Simulation summary

| Formula | Symmetry | System | expt. | Theory | Calculated E_g [eV] |
|---|---|---|---|---|---|
| ordered Sn0.5Ge0.5O2 | P21/c | +3% biaxial strain in the (001) plane | - | PBE | 0.56 |
| InI (indium(I) iodide) | Cmcm | - | - | PBEsol | 0.87 |
| Al3Ta3As8 | P-6 | - | - | PBEsol | 0.00 |
| Hf3ZrO8 | P-4m2 | - | - | BLYP | 4.38 |
| ordered W0.25Mo0.75Te2 | Pmm2 | +1% uniaxial strain along [100] | - | rev-vdW-DF2 | 0.71 |
| SnWO5 | Pm | +1.2% uniaxial strain along [100] | - | PBE | 0.82 |
| manganese aluminate spinel | Fd-3m | -2.4% biaxial strain in the (001) plane | - | PBEsol | 2.26 |
| TiSnS4 | - | 2D slab, +2% biaxial strain in its plane | - | HSE06 | 0.92 |
| W3MoO12 | R-3 | +1% biaxial strain in the (11-20) plane | - | PBE | 0.37 |
| ThS2 (thorium disulfide) | Pnma | on the lattice of ThSe2 | - | HSE06 | 2.51 |
| epsilon-InSe | P-6m2 | -1% biaxial strain in the (0001) plane | unstrained InSe (P-6m2): band gap = 1.31 eV (4 K, near-band-edge photoluminescence peak) | PBE+D3(BJ) | 0.50 |
| BiScSTe2 | - | 2D slab, +2% biaxial strain in its plane | - | HSE06 | 1.38 |
| Ge2ZrTiO6 | R3m | +2.4% uniaxial strain along [0001] | - | HSE06 | 3.53 |
| PbCd2SSe2 | P-3m1 | - | - | GLLB-SC | 0.70 |
| InS (indium monosulfide) | - | 2D slab | - | HSE06 | 2.82 |
| SnHgS2 | P-6m2 | - | - | HSE06 | 0.77 |